| compound | symmetry | system | method | remark | electron work function [eV] | expt. |
|---|---|---|---|---|---|---|
| trigonal FeMnTe₂ | P-3m1, #164 | (10-10)-oriented surface, 3.6 Å slab | PBE | - | 4.50 | - |
| orthorhombic VScSi₂ | Pmc2₁, #26 | (010)-oriented surface, 5.0 Å slab | LDA | - | 3.62 | - |
| hexagonal Hf₃As₂S₃ | P-62m, #189 | (10-10)-oriented surface, 12.3 Å slab | PBE | - | 4.37 | - |
| TaVN2 | Imm2 | (100) surface, 8.5 Å film | PBEsol | - | 4.33 | - |
| rhombohedral MoSeTe | R3m, #160 | 2D form, 4L | LDA | doubtful | 5.41 | - |
| PtAu | P-6m2 | (11-20) surface, 5.6 Å film | WC | - | 5.36 | - |
| Janus PtSSe | P3m1 | sheet, 3 layers | PBE+D3(BJ) | doubtful | 5.59 | - |
| hcp Cu | P63/mmc | (0001) surface, 12.3 Å film | PBEsol | - | 4.96 | Cu (phase not stated): work function 4.59 eV (one particular crystal face) |
| monoclinic NiP2 | C2/c | (001) surface, 9.7 Å film | PBEsol | - | 5.13 | - |
| orthorhombic NbTaHfC₃ | Imm2, #44 | (010)-oriented surface, 11.2 Å slab | r2SCAN | - | 3.34 | - |
| dhcp Co | P63/mmc | (0001) surface, 13.9 Å film | rSCAN | - | 5.11 | Co (hcp, P63/mmc): work function 5.1 eV ((0001) face, 300 K, photoemission) |
| cubic ZrN | - | (001)-oriented surface, 6.8 Å slab | PBEsol | - | 2.22 | ZrN (Fm-3m): work function 3.9 eV |
| orthorhombic Ti₂Ag₂SiGe | Pmn2₁, #31 | (100)-oriented surface, 3.8 Å slab | PBEsol | - | 4.19 | - |
| GeSn2N4 | P21/m | (010) surface, 5.0 Å film | vdW-DF-cx | - | 5.57 | - |
| LiNiOS | R3m | (11-20) surface, 6.1 Å film | PBE | - | 4.68 | - |
| trigonal NiCoFe | P3m1, #156 | (11-20)-oriented surface, 4.9 Å slab | PBEsol | - | 4.40 | - |
| LaCu2Si2 | I4/mmm | (100) surface, 4.1 Å film | PBE | - | 3.53 | - |
| orthorhombic NiCoSi₂ | Pmc2₁, #26 | (110)-oriented surface, 8.2 Å slab | PBE | - | 4.46 | - |
| Td-IrTaTe₄ | - | 2D form, 1-layer-thick film | PBE+D3(BJ) | - | 4.35 | - |
| MnFeCo | P3m1 | (11-20) surface, 6.1 Å film | PBEsol | doubtful | 4.20 | - |
| monoclinic PdPtTe₄ | P2₁/c, #14 | (001)-oriented surface, 13.3 Å slab | r2SCAN | - | 4.64 | - |
| orthorhombic Nb₂CN | Imm2, #44 | (100)-oriented surface, 4.5 Å slab | PBEsol | - | 4.00 | - |
| Nb3SnSe2S6 | - | sheet | WC | - | 5.40 | - |
| monoclinic TaHfSe₄ | P2/m, #10 | 2D form, 2L | vdW-DF-cx | - | 5.03 | - |